When BaZrO3 (Pm-3m) is measured, the Poisson's ratio is 0.237 (polycrystal, 96% dense, 298 K) and the Debye temperature is 544 K (from elastic constants, ultrasonic pulse echo). GGA-PBEsol predicts that cubic BaZrO3 (Pm-3m) has a ν_VRH of 0.250, a longitudinal wave speed cL in a polycrystal of 6.849 km/s, a speed of sound (shear waves, polycrystal) of 3.957 km/s and a θD from the mean sound velocity of 534.7 K.